DFT results

| Crystal | Symmetry | System | Method | Remark | Result | observed |
|---|---|---|---|---|---|---|
| Mo3 N4 W1 | P2/m, #10 | - | DFT (PBE) | - | density of states within about 0.2 eV of the Fermi level 0.445 states/eV per atom; shear modulus (Hill average) 232.9 GPa; Young's modulus (Hill average) 574.3 GPa | - |
| Ge5 Sn1 | I-4m2, #119 | - | DFT (PBEsol) | doubtful | density of states within about 0.2 eV of the Fermi level 0.047 states/eV per atom | - |
| Al6 Cu1 Ir1 Mo1 | I4mm, #107 | - | PET-OMat-S (machine-learned potential) | - | formation energy -0.17 eV/atom | - |
| Ge1 Si1 Ta6 | Pm-3, #200 | +1% biaxial strain in the (110) plane, other dimensions held | DFT (PBEsol) | - | mean distance to the nearest neighbour 2.618 Å; shortest distance from Ge to its first shell of neighbours 2.857 Å; longest distance from Ge to its first shell of neighbours 2.876 Å | - |
| Ru1 Si2 | Fm-3m, #225 | on the lattice of CoSi2 | CHGNet 0.3.0 (machine-learned potential) | without LO-TO splitting | highest zone-center phonon 175 cm-1 | - |
| HfO2 | Pa-3 | - | DFT (PBEsol) | - | bulk modulus 259 GPa | HfO2 (PbCl2 type, Pnma): bulk modulus = 340 GPa |
| Zn4S3Se | Pm | - | DFT (PBEsol) | - | formation energy -0.78 eV/atom | - |
| C1 Nb1 Si1 Ti1 | P4/mmm, #123 | at 3 GPa | DFT (PBE) | - | change in volume -1.612 % | - |
| Pb2ZrTiO6 (lead zirconate titanate 50/50) | Pmm2, #25 | - | DFT (PBE) | doubtful | hole mass (harmonic mean over directions) 0.541 m_e | - |
| cubic SrF2 | Fm-3m | at 2 GPa | PET-MAD-S 1.6 (machine-learned potential) | - | volume 15.8 Å³/atom | SrF2 (Fm-3m) at ambient pressure: volume = 16.26 Å³/atom (diffraction) |
| wurtzite BP | P63mc | - | BLYP | - | bulk modulus 148 GPa | BP (F-43m): bulk modulus = 172 GPa |
| SeS (selenium monosulfide) | C2, #5 | C2 order with 33% unlike pairs | PET-MAD-S 1.6 (machine-learned potential) | doubtful: it includes the strain energy of another functional's geometry | energy relative to the C2 order with 100% unlike pairs -26.39 meV/atom | - |
| ZrSi (zirconium monosilicide) | Pnma, #62 | on the lattice of TiSi | DFT (PBEsol) | - | mean distance to the nearest neighbour 2.452 Å; mean distance from the Zr site to its 7 nearest neighbours 2.607 Å | - |
| CdSeO4 (cadmium selenate) | Cmcm, #63 | - | DFT (PBE) | without LO-TO splitting | highest zone-center phonon 873 cm-1 | - |
| Mo1 N2 Nb1 | P-6m2, #187 | - | DFT (PBEsol) | without LO-TO splitting | highest zone-center phonon 583 cm-1 | - |
| hexagonal FeNiGe | - | - | DFT (PBE) | - | density of states within about 0.2 eV of the Fermi level 1.014 states/eV per atom; spin polarisation near the Fermi level -56.64 %; largest spin moment on one atom 2.300 μB | - |